DFT results

Task: estimate the PBEsol result for hcp Mg (P63/mmc) (remark: doubtful).
Answer: mean Fermi velocity 9.198 10⁵ m/s

Q: What does Tersoff (force field) give for the (10-10) surface of wurtzite GaN (P63mc) (13.8 Å film)?
A: The surface energy is 1.83 J/m2.

Q: What does PBEsol give for the (100) face of orthorhombic RbAuO2 (No. 63) (11.8 Å slab)?
A: The surface energy is 0.20 J/m2.

Task: estimate the HSE06@PBE result for a substitutional Bi impurity at the Zr site in t-zirconium oxide (1 in every 8 substituted).
Answer: calculated widest gap near the Fermi level 3.698 eV, calculated gap between filled and empty levels 0.751 eV, net spin moment of the cell 0.999 μB and largest spin moment on one atom 0.189 μB
In the lab, undoped ZrO2 (tetragonal, P42/nmc) shows a band gap of 5.8 eV.

Task: estimate the r2SCAN result for monoclinic CsRb3Ga4S8 (No. 5).
Answer: volume 29.6 Å³/atom

Q: What does PBE give for a substitutional As impurity at the Si site (site 2 of 5) in monoclinic GeSi5 (No. 12) (1 in every 30 substituted) (remark: doubtful: it includes the strain energy of another functional's geometry)?
A: The substitution energy is 0.32 eV.

Q: What does PBEsol give for the (0001) face of hexagonal trirubidium antimonide (No. 194) (16.7 Å slab)?
A: The mean distance to the nearest neighbour is 3.671 Å, the distance between the film's outermost nuclei is 14.83 Å and the shortest distance between two atoms is 3.629 Å.

Q: What does HSE06 give for a sheet of MgTiO3?
A: The calculated widest gap near the Fermi level is 5.090 eV and the calculated gap between filled and empty levels is 5.090 eV.

Task: estimate the PBEsol result for the neutral Ti vacancy in orthorhombic TiTaSi4 (No. 38) (30-site supercell, all Δμ = 0 relative to the elemental phases).
Answer: defect formation energy 2.05 eV

Q: What does PBEsol give for monoclinic Ge5Si (No. 4)?
A: The lattice constant a is 5.639 Å, the lattice constant b is 5.639 Å and the lattice constant c is 8.912 Å.

Task: estimate the LDA result for the (11-20) surface of InAl2BSb4 (R3m) (10.5 Å film).
Answer: ionization energy 4.74 eV

Q: What does PBEsol give for trigonal Al3BAs4 (No. 156)?
A: The calculated band gap is 0.19 eV.

Task: estimate the PBE result for the (11-20) face of delafossite LaCuO2 (No. 166) (5.8 Å slab).
Answer: surface energy 0.74 J/m2

Task: estimate the PBE+SOC result for a nanosheet of rhombohedral TiTe2 (titanium(IV) telluride) (No. 160) (2-layer) (remark: doubtful).
Answer: work function 5.22 eV
Measurements on TiTe2 (1T-CdI2 type, P-3m1) find a work function of 5.5 eV ((001) face, very-low-energy electron diffraction).

Q: What does PBE give for B2 iron monoaluminide?
A: The density of states within about 0.2 eV of the Fermi level is 1.062 states/eV per atom, the mean Fermi velocity is 3.231 10⁵ m/s, the spin polarisation near the Fermi level is -73.78 % and the largest spin moment on one atom is 0.738 μB.
When FeAl (Pm-3m) is measured, the ordered moment is 0 μB (for Fe).

Task: estimate the MACE-MPA-0 (machine-learned potential) result for monoclinic Hf3ScGa2Al2 (No. 12).
Answer: energy of formation -0.40 eV/atom

Task: estimate the PBEsol result for the (010) face of monoclinic ZrVSe4 (No. 7) (12.6 Å slab).
Answer: surface energy 0.96 J/m2

Task: estimate the PBE result for clausthalite (lead(II) selenide).
Answer: volume 30.0 Å³/atom
In the lab, PbSe (Fm-3m) shows a volume of 28.71 Å³/atom (diffraction).

Task: estimate the LDA result for tetragonal Ti2Ag (No. 139).
Answer: lattice constant a 2.852 Å, lattice constant c 11.80 Å, density 7.045 g/cm³, mean distance to the nearest neighbour 2.777 Å and shortest distance between two atoms 2.740 Å
In experiments on it, a = 2.96, c = 11.85 Å (MoSi2 type (C11b), converted to the accepted unit cell).

Task: estimate the LDA result for the (100) face of tetragonal BSbO4 (No. 82) (12.0 Å slab).
Answer: ionization energy 6.64 eV

Q: What does r2SCAN give for trigonal ordered Hf0.5Zr0.5N (No. 164)?
A: The density of states within about 0.4 eV of the Fermi level is 0.241 states/eV per atom.

Task: estimate the PBEsol result for hexagonal Rh2Al5 (No. 194).
Answer: lattice constant a 7.878 Å and lattice constant c 7.830 Å
As measured, it has a = 7.893, c = 7.854 Å (D8_11).

Task: estimate the HSE06@PBE result for the (110) face of tetragonal NaS2 (disodium tetrasulfide) (No. 122) (10.3 Å slab).
Answer: calculated band gap 2.92 eV

Task: estimate the LAK result for monoclinic Mg2Cd3HgTe6 (No. 5) (remark: doubtful: it includes the strain energy of another functional's geometry).
Answer: energy of mixing from MgHg2Te3 and MgCd2Te3 in the I-4m2 structure 1.311 meV/atom